Task: estimate the DFT (PBEsol) result for alpha-KHF2 (I4/mcm) (at 4 GPa).
Answer: computed smallest direct gap 7.658 eV

Task: estimate the GFN1-xTB (tight binding) result for α-Ti (at 9 gigapascals) (remark: without LO-TO splitting).
Answer: top optical phonon 324 cm⁻¹

Q: What does WC give for NaNCO (R3m) (+2.4% (0001) biaxial strain)?
A: The volume is 15 Å³ per atom.
As measured, unstrained NaNCO (R3m) has a volume of 13.93 Å³/atom (diffraction).

Q: What does PET-OMat-S (machine-learned potential) give for the yttrium indium nitride Y₂InN₃ (P3̄m1) (remark: without LO-TO splitting)?
A: The top optical phonon is 546 cm⁻¹.

Q: What does DFT (PBEsol) give for CaZn2P2 (P-3m1) (-1% uniaxial strain along [0001])?
A: The hole mass (harmonic mean over directions) is 0.221 m_e, the energy relative to the unstrained cell is 0.724 meV/atom and the uniaxial stress, positive in tension is -1.163 GPa.

Q: What does r2SCAN meta-GGA give for ZnGa2 (Fm-3m)?
A: The density of states within about 0.2 eV of the Fermi level is 0.318 states/eV per atom, the Drude plasma energy (mean over directions) is 9.227 eV and the resistivity times mean free path, ρλ (mean over directions) is 8.090 10⁻¹⁶ Ω m².

Task: estimate the DFT (PBEsol) result for CaCAs₂ (R3̄m) (remark: without LO-TO splitting).
Answer: top optical phonon 1106 cm⁻¹

Q: What does HSE06 hybrid DFT give for beta-HGaO₂ (Pmn2₁)?
A: The computed smallest direct gap is 5.280 eV.
As measured, HGaO2 (Pnma) has a band gap of 4.9 eV (nanostructure, UV-vis absorption).

Task: estimate the PET-MAD-S 1.6 (machine-learned potential) result for TaWGe (P3m1).
Answer: energy of formation 0.3 eV per atom

Q: What does DFT-LDA give for CaF2 (Fm-3m) (+3% biaxial strain in the (001) plane)?
A: The volume is 13 Å³ per atom.
Experiment gives unstrained CaF2 (Fm-3m) a volume of 13.59 Å³/atom (diffraction).

Q: What does r2SCAN meta-GGA give for α-NaFeO2-type BiKS₂?
A: The computed band gap is 1.8 eV.
When it is measured, the optical gap is 1.55 eV (at room temperature, by diffuse reflectance, on a powder).

Task: estimate the DFT (PBE) result for CsK3F4 (Pm-3m) (remark: doubtful).
Answer: hole mass (harmonic mean over directions) 1.498 m_e

Task: estimate the DFT (PBE) result for Ca₃GeP (Pm3̄m).
Answer: computed band gap 0.0 eV

Task: estimate the DFT (PBEsol) result for cubic antiperovskite Sr₃NBi.
Answer: Poisson's ratio (Hill average) 0.174, longitudinal speed of sound in a polycrystal 4.158 km/s, transverse speed of sound in a polycrystal 2.612 km/s and elastic Debye temperature 282.7 K

Task: estimate the DFT (PBEsol) result for xenotime-type LuPO₄.
Answer: computed smallest direct gap 5.931 eV
In experiments on LuPO4 (I41/amd), the band gap is 8.27 eV (approximate value).

Task: estimate the PET-OMat-S (machine-learned potential) result for Ti2NbRu3 (P4/mmm).
Answer: volume 15 Å³ per atom

Q: What does DFT (PBEsol) give for the scandium gallium nitride Sc₂GaN₃ (I4/mmm)?
A: The hole mass (harmonic mean over directions) is 0.338 m_e, the shear modulus (Hill average) is 144.5 GPa, the Young's modulus (Hill average) is 352.7 GPa, the elastic constant C11 is 418.0 GPa and the elastic constant C12 is 69.47 GPa.

Q: What does DFT (PBEsol) give for IrS2 (P42/mnm)?
A: The lowest optical phonon at the zone centre (negative if imaginary) is -114.4 cm⁻¹.

Q: What does RPBE give for WVCS (R3m)?
A: The energy of formation is -0.3 eV per atom.

Task: estimate the MACE-MPA-0 (machine-learned potential) result for BeCdSSe (P3m1) (-2.25% biaxial strain in the (0001) plane).
Answer: energy relative to the unstrained cell 5.523 meV/atom and mean in-plane stress, positive in tension -1.830 GPa

Q: What does DFT (PBEsol) give for B2 GaRu (+2% (110) biaxial strain)?
A: The density of states within about 0.2 eV of the Fermi level is 0.927 states/eV per atom, the mean Fermi velocity is 4.649 10⁵ m/s, the Drude plasma energy (mean over directions) is 7.428 eV, the resistivity times mean free path, ρλ (mean over directions) is 5.715 10⁻¹⁶ Ω m², the energy relative to the unstrained cell is 12.49 meV/atom and the mean in-plane stress, positive in tension is 7.137 GPa.

Task: estimate the DFT-LDA result for intermetallic YCd (Pm3̄m).
Answer: density of states within about 0.2 eV of the Fermi level 1.215 states/eV per atom and mean Fermi velocity 2.792 10⁵ m/s

Q: What does DFT (PBEsol) give for hcp Cd?
A: The density is 8.933 g/cm³, the mean distance to the nearest neighbour is 2.969 Å, the lattice constant a is 2.969 Å, the lattice constant c is 5.474 Å and the mean distance from the Cd site to its 12 nearest neighbours is 3.099 Å.
When it is measured, the density is 8.65 g/cm³ (distorted hexagonal) and a = 2.97, c = 5.61 Å (hcp, 298 K).

Task: estimate the LDA (VWN) result for A15 IrV₃.
Answer: computed band gap 0.0 eV
When it is measured, the band gap is 0 eV (A15, a metal, no gap).